Ca1 Mg1 Na2 Sb2 in Pmc2$_{1}$, no. 26 by HSE06 => calculated energy gap 1.48 eV
NaSnN in P63mc by HSE06 => calculated energy gap 1.72 eV
O6 Ti2 Zr1 in Imma, no. 74 by r2SCAN => calculated energy gap 2.67 eV
Au1 Br1 Te2 in Cmcm, no. 63 by r2SCAN+rVV10 => calculated energy gap 0.00 eV
Bi1 C2 K1 O6 in C2/c, no. 15 by HSE06 => calculated energy gap 5.59 eV
Te3Cl2 in P21/c by G0W0 with spin-orbit coupling => calculated energy gap 2.01 eV; vs measured: band gap = 1.52 eV
Li3 Mo1 O5 Zn1 in P-1, no. 2 by r2SCAN => calculated energy gap 1.11 eV
Al2 Ra3 Sn2 in Immm, no. 71 by r2SCAN => calculated energy gap 0.00 eV